- SrSi₂ (space group R3̄m): r2SCAN volume 24.9 Å³ per atom [measured: SrSi2 (P4132): volume = 23.26 Å³/atom (diffraction)]
- AlB2-type HfB2 (space group P6/mmm), +4.5% shear strain between [1-100] and [11-20]: PBEsol electron-phonon coupling constant λ 0.125, electrons' mean free path at 300 K 47.51 nm
- TaMo (space group P4/nmm), on the lattice of WMo: AM05 density of states within about 0.2 eV of the Fermi level 0.540 states/eV per atom, mean Fermi velocity 7.884 10⁵ m/s
- vacancy-ordered double perovskite Cs₂SnCl₆: GW (G0W0 from PBE) theoretical band gap 5.24 eV [measured: band gap = 3.9 eV (vacancy-ordered double perovskite)]
- stishovite (SiO₂), at 8 GPa: PBEsol bulk modulus 332 GPa [measured: SiO2 (stishovite, P42/mnm) at ambient pressure: bulk modulus = 306 GPa (300 K)]
- TiWRuC (space group P6̄m2): PET-OMAD-S (machine-learned potential) (remark: without LO-TO splitting) highest zone-center phonon frequency 691 cm⁻¹
- rock-salt TiC (space group Fm-3m): PET-OMAD-S (machine-learned potential) Poisson's ratio (Hill average) 0.261, longitudinal speed of sound in a polycrystal 9.839 km/s, transverse speed of sound in a polycrystal 5.593 km/s, elastic Debye temperature 862.4 K [measured: Poisson's ratio = 0.19 (ceramic, 298 K, hot-pressed, pulse echo overlap), longitudinal speed of sound = 10.03 km/s (298 K), transverse speed of sound = 6.1 km/s (ceramic, 96% dense, pulse-echo ultrasonic), Debye temperature = 940 K (from elastic constants)]
- B2 IrAl (space group Pm3̄m), at 2.5 GPa: PBEsol volume 13.2 Å³ per atom